Calculated properties

compound, symmetry, system, method, remark, result, measured
KAg2PSe4, I-42m, -, optPBE-vdW, without LO-TO splitting, highest optical phonon frequency at Γ 374 cm^-1, -
Ti3NbMoGe3, P4mm, -, SevenNet-l3i5 (machine-learned potential), doubtful: it relaxed to a cell whose proportions differ from the given one's by over 8%, polycrystalline shear modulus in the Voigt-Reuss-Hill approximation 26.45 GPa; VRH Young's modulus 73.24 GPa; C11 115.8 GPa; C12 90.92 GPa; C13 102.6 GPa; C33 148.0 GPa, -
Ti3Ir2NiAl3, P-62m, -, BEEF-vdW, -, average DOS within approximately ±0.2 eV of the Fermi level 0.381 states/eV per atom; polycrystalline shear modulus in the Voigt-Reuss-Hill approximation 84.35 GPa; VRH Young's modulus 216.7 GPa; C11 282.8 GPa; C12 126.6 GPa; C13 113.1 GPa, -
SrNbNO2, I4cm, +0.5% strain applied along the [110] axis, HSE06, -, calculated lowest direct band-gap energy E_dir 2.897 eV; strain-induced change in total energy 0.260 meV per atom; longitudinal stress in uniaxial tension (+) or compression (−) 1.238 GPa, "unstrained SrNbNO2 (perovskite, I4/mcm): band gap 1.8 eV (powder, UV-vis diffuse reflectance spectroscopy)"
LuBi2O4Cl, P4/mmm, on the lattice of SmBi2O4Cl, LDA, -, calculated lowest direct band-gap energy E_dir 1.390 eV, -
rhombohedral boron nitride, -, -, r2SCAN+rVV10, -, cell volume per atom 8.7 A^3/atom, BN (F-43m): volume 5.91 Å³/atom (diffraction)
TaSeS, P2/m, -, r2SCAN+rVV10, -, lowest zone-centre optic mode frequency (negative when imaginary) 18.50 cm^-1, -
MoWN4, Pmm2, -, PBEsol+DMFT, -, calculated band-gap energy 1.27 eV, -